DFT results

formula, space group, system, functional, cell volume per atom [Å3/atom], measured
Ag4 Ge2 Hg1 S7, No. 9, -, r²SCAN+rVV10, 22, volume 22.32 Å³/atom (diffraction)
Ag2In2Te3Se, P-4, no spin, r²SCAN+rVV10, 32, -
Cs3 I9 Y2, No. 15, -, DFT-r2SCAN, 48, Cs3 I9 Y2 (P63/mmc): volume 46.51 Å³/atom (diffraction)
Ga16RhSn6SbO40, P1, -, r²SCANh, 12, -
O1-NiO2, P-3m1, -, r²SCAN+U, 10, -
Ba1 Bi1 O6 Sb1, No. 149, -, DFT-r2SCAN, 17, -
O4 Rb2 W1, No. 139, -, DFT-r2SCAN, 16, O4 Rb2 W1 (C2/m): volume 20.38 Å³/atom (diffraction)
Ta2W9Sn, I4/mmm, -, DFT-r2SCAN, 17, -
TeSe2O6, P21/c, -, DFT-HSE06, 17, -
Ti5Os8Ge3, Pm-3m, -, DFT-r2SCAN, 14, -
In1 Mg4 Sb1 Te4, No. 20, -, DFT-HSE06, 34, -
KLa4Ti12Bi18, Fmm2, -, r²SCAN+rVV10, 26, -
Ir5 Mg2 Nb5 Sb2 Zn3, No. 44, -, DFT-r2SCAN, 17, -
C1 O4 Si3, No. 15, -, DFT-r2SCAN, 14, -
As1 Pd1 Sr1, No. 194, -, r²SCAN+rVV10, 23, -
Ba3 Ge2 Mg1 O8, No. 147, -, DFT-r2SCAN, 15, -